| compound | space group | system | theory | remark | calculated smallest direct gap [eV] | measured |
|---|---|---|---|---|---|---|
| Zn$_{2}$PI | P3m1, No. 156 | - | PBE0 | - | 2.276 | - |
| ScAlO3 | C2/m | -3% uniaxial strain along [010], other dimensions held | RPBE | - | 3.908 | - |
| Ba$_{2}$TiSnO$_{6}$ | P4/mmm, No. 123 | (110) biaxial strain, ε = -2% | PBE | - | 1.968 | - |
| alpha-cristobalite-like CO2 | P41212 | -1.2% biaxial strain in the (001) plane | LDA | - | 6.645 | - |
| Na2YAuBr6 | Fm-3m | on the lattice of Na2YAuCl6 | revPBE | - | 2.711 | - |
| ordered Mg$_{0.75}$Zn$_{0.25}$Te | Cmmm, No. 65 | uniaxial [001] strain of +1.5% | HSE06@PBE | - | 0.815 | - |
| Bi$_{2}$Se$_{3}$ | Pnma, No. 62 | (100) biaxial strain, ε = +2% | HSE06@PBE | - | 1.377 | unstrained Bi2Se3 (rhombohedral tetradymite, R-3m): band gap 0.22 eV (10 K, luminescence) |
| TiSiO4 | Cmmm | - | PBE | - | 1.067 | - |
| Li3N | P6/mmm | -0.5% uniaxial strain along [0001] | HSE06@PBE | - | 2.339 | - |
| ordered Mg$_{0.5}$Zn$_{0.5}$Te | P3m1, No. 156 | - | PBEsol | - | 1.406 | - |
| LaScO$_{3}$ | P3m1, No. 156 | at 3 gigapascals | HSE06 | - | 5.388 | LaScO3 (Pnma) at ambient pressure: band gap 6.0 eV (onset of optical conductivity) |
| alpha-BiB$_{3}$O$_{6}$ | - | uniaxial [001] strain of -1.6% | HSE06 | - | 5.761 | - |
| YScO3 | P3m1 | - | PBE | - | 4.043 | - |
| AgAl$_{5}$Se$_{8}$ | F$\bar{4}$3m, No. 216 | (001) biaxial strain, ε = -4.5% | mBJ | - | 1.815 | - |
| ordered Hf$_{0.5}$Zr$_{0.5}$S$_{2}$ | P2/m, No. 10 | - | WC | - | 0.831 | - |
| ZrO2 | Pca21 | -1.5% biaxial strain in the (001) plane | TPSS | - | 4.072 | unstrained ZrO2 (monoclinic, P21/c): smallest direct gap 5.3 eV (electron energy loss spectroscopy) |
| ordered In$_{0.125}$Ga$_{0.875}$As | P3m1, No. 156 | - | LDA | doubtful: the gap is so narrow that the bands may be crossed or inverted | 0.070 | - |
| K5LiS6 | Amm2 | - | r2SCAN | - | 2.042 | - |
| elpasolite Cs2LiYCl6 | Fm-3m | at 1.5 GPa | HSE06+D3(BJ) | - | 6.332 | Cs2LiYCl6 (Fm-3m) at ambient pressure: band gap 7.5 eV (estimate from optical spectroscopy) |
| NaMgVO$_{4}$ | Cmcm, No. 63 | uniaxial [001] strain of +2% | PBEsol | - | 3.638 | - |
| TiNF | F$\bar{4}$3m, No. 216 | cell parameters taken from ZrNF | WC | - | 1.957 | - |
| KNbO3 | Amm2 | - | r2SCAN | - | 3.116 | - |
| ordered Ba$_{0.5}$Ca$_{0.5}$HfO$_{3}$ | P4/mmm, No. 123 | cell parameters taken from BaPbHf$_{2}$O$_{6}$ | HSE06@PBE | - | 5.718 | - |
| Si$_{2}$GeO$_{6}$ | C2, No. 5 | - | HSE06@PBE | - | 6.642 | - |